Computed values

r2SCAN meta-GGA gives GeVO$_4$ [Cmmm] a modulus of rigidity of 146 GPa and a Young's modulus of 368 GPa.

r2SCAN meta-GGA gives the AlPd$_2$Mn$_2$ (0 0 1) surface [I4/mmm] a γ$_{surf}$ of 1.85 J m⁻².

In the lab, CdTe (F-43m) shows a volume of 34.01 Å³/atom (diffraction). HSE06+D3 predicts that CdTe [P42/mnm] has a V/N of 35.2 Å^3/atom.

r2SCAN meta-GGA predicts that ScCaCF [P4$_2$/mmc] has a ΔH$_f$ of -1.81 eV atom⁻¹.